Calculated properties

formula  space group  case  theory  result  experimental value
Y₄ScGaGe₂  Cmcm  -  r2SCAN meta-GGA  density 5.18 g/cm³; energy above competing phases 28 meV/atom; cohesive energy 4.69 eV/atom; states at Fermi level 0.47 per eV per atom  -
BaPd₂H₄  I4/mmm  -  r2SCAN meta-GGA  net moment 0.00 μB per atom  -
Na₄MoO₅  I4  -  r2SCAN meta-GGA  volume 12.4 Å³ per atom  Na4MoO5 (P-1): volume = 12.72 Å³/atom (diffraction)
CdAl₂SnSb₄  I4̄2m  -  r²SCAN+rVV10  volume 31.6 Å³ per atom  -
NiPd₄GaAs  P4/mmm  -  r2SCAN meta-GGA  density 10.09 g/cm³; energy above competing phases 51 meV/atom; cohesive energy 4.24 eV/atom; states at Fermi level 0.16 per eV per atom  -
bismuth sulfobromide  P3m1  -  r²SCAN+D4  mean electron mass 0.56 electron masses  -
wurtzite boron nitride  -  -  r2SCAN meta-GGA  largest coupling of a longitudinal thickness vibration 2.1 %; largest longitudinal piezoelectric strain coefficient 1.2 pC/N; largest longitudinal piezoelectric stress coefficient 1.21 C/m²; largest transverse coefficient e31,f of a clamped film 0.73 C/m²; largest longitudinal piezoelectric voltage coefficient 18.1 mV m/N; largest harvesting figure e31,f²/ε 8.9 GPa  -
BaSn(BO₃)₂  P312  -  r2SCAN meta-GGA  volume 13.0 Å³ per atom  -
Nowotny–Juza lithium zinc arsenide  -  temperature: 300, grain: 50, mass of: Zn, mass: 9.0  Boltzmann equation in r²SCAN, with Zn's mass set to 9  share of the lattice thermal conductivity that is tunnelling between modes at 300 K by the Boltzmann equation in r2SCAN, with one element's mass changed 1 %; share of the heat-carrying phonons' scattering that is by four-phonon collisions at 300 K by the Boltzmann equation in r2SCAN, with one element's mass changed 10 %; free path beyond which half of the heat is carried at 300 K by the Boltzmann equation in r2SCAN, with one element's mass changed 48.0 nm; mean lattice thermal conductivity in grains of 50 nm at 300 K by the Boltzmann equation in r2SCAN, with one element's mass changed 8.52 W/(m K)  -
MnP-type iridium monosilicide  -  -  a learned potential, harmonic, on a structure that the potential relaxed and DFT didn't  lowest optical phonon at Γ (negative if imaginary) by a learned potential 90 cm⁻¹; highest phonon at Γ without the LO shift by a learned potential 432 cm⁻¹; lowest phonon among the waves that double the cell (negative if imaginary) by a learned potential 46 cm⁻¹; most imaginary phonon (negative, or 0 if there is none) by a learned potential -25 cm⁻¹; top of the phonon spectrum by a learned potential 462 cm⁻¹  -
BeHI  P2₁/c  -  r²SCAN+rVV10  volume 20.8 Å³ per atom  -
AgBiCdSe₃  P3m1  -  r²SCAN+rVV10  lowest optical vibration at Γ 26 cm⁻¹; top vibration frequency 177 cm⁻¹  -
Ca(OH)2  R-3m  -  the Bethe-Salpeter equation (on r²SCAN's bands)  binding energy of the lowest singlet exciton by the Bethe-Salpeter equation 1.077 eV; height of the first bright exciton above the lowest singlet 0.000 meV; separation of the lowest singlet from the first that isn't dark 0.000 meV; total oscillator strength of the first bright exciton 4.51 per nm³; best-polarised oscillator strength of the first bright exciton 6.8 per nm³; height of the lowest singlet exciton above the lowest triplet 228.9 meV  -
K₄Hf₃Se₁₄  C2/c  -  r²SCAN+rVV10  bulk modulus 18 GPa  -
Tl2NiMnO6  R3  -  r²SCAN+U  mean electron mass 0.31 electron masses  -
LiCrSnSe4  P2/m  transition: Néel  PBE force theorem, mean field  mean-field Néel temperature by the force theorem 153 K  -
LiPd₂H  I4/mmm  -  r2SCAN meta-GGA  energy above competing phases 9 meV/atom; states at Fermi level 0.30 per eV per atom  -
L10 ZrHg  P4/mmm  -  isotropic Eliashberg theory in PBEsol  superconducting temperature by isotropic Eliashberg theory 0.7 K  -
Nb₂WHTe₆  Cm  -  r2SCAN meta-GGA  net moment 0.00 μB per atom  -
Mo₂TeS₃  P3m1  -  r²SCAN+D4  density 5.81 g/cm³; energy above competing phases 56 meV/atom  -
CoRuAl₂  Fm3̄m  -  DFT (PBEsol)  logarithmic mean energy of the phonons that couple 23.5 meV; product of λ and the phonons' mean square energy 122 meV²  -
cinnabar-type mercuric oxide  P3₁21  -  r2SCAN meta-GGA  density 10.71 g/cm³; energy above competing phases -386 meV/atom; cohesive energy 2.05 eV/atom  density = 11.14 g/cm³ (trigonal); HgO (Pnma): cohesive energy = 401.32 kJ/mol, or 2.0797 eV per atom (298 K)
NaFe₂As₂  I4/mmm  -  r2SCAN meta-GGA  energy of formation -0.30 eV per atom  -
TiMoGeB₂  P3m1  -  r2SCAN meta-GGA  energy of formation -0.63 eV per atom  -
Ce₂MnN₃  Immm  -  r2SCAN meta-GGA  energy of formation -1.48 eV per atom  formation enthalpy = -928 kJ/mol (oxide-melt drop solution calorimetry)
Na₄HfMo₄O₁₆  I4₁/a  -  r2SCAN meta-GGA  volume 14.1 Å³ per atom  -
Heusler LiPd₂Ga  Fm3̄m  -  r2SCAN meta-GGA  density 8.90 g/cm³; energy above competing phases -56 meV/atom; cohesive energy 3.85 eV/atom; states at Fermi level 0.44 per eV per atom  -
Zr₂CCl₂  P3̄m1  -  r²SCAN+rVV10  density 4.81 g/cm³; energy above competing phases -127 meV/atom; cohesive energy 6.25 eV/atom; states at Fermi level 0.28 per eV per atom  -
Ba2GeSe4  P21/m  -  r²SCAN+rVV10  density 5.13 g/cm³; energy above competing phases -47 meV/atom; cohesive energy 4.36 eV/atom  -
RbMoO₃F  Cm  -  r2SCAN meta-GGA  volume 16.2 Å³ per atom  -
HgXe₃  P6₃/mmc  -  HSE06 hybrid DFT  calculated band gap 5.05 eV  -
zabuyelite (lithium carbonate)  C2/c  -  HSE06+D3  calculated band gap 7.27 eV  optical gap = 7.5 eV (roughly, between 7.1 and 7.6 eV by the onset's assumed shape, at 295 K, by reflection electron energy loss spectroscopy)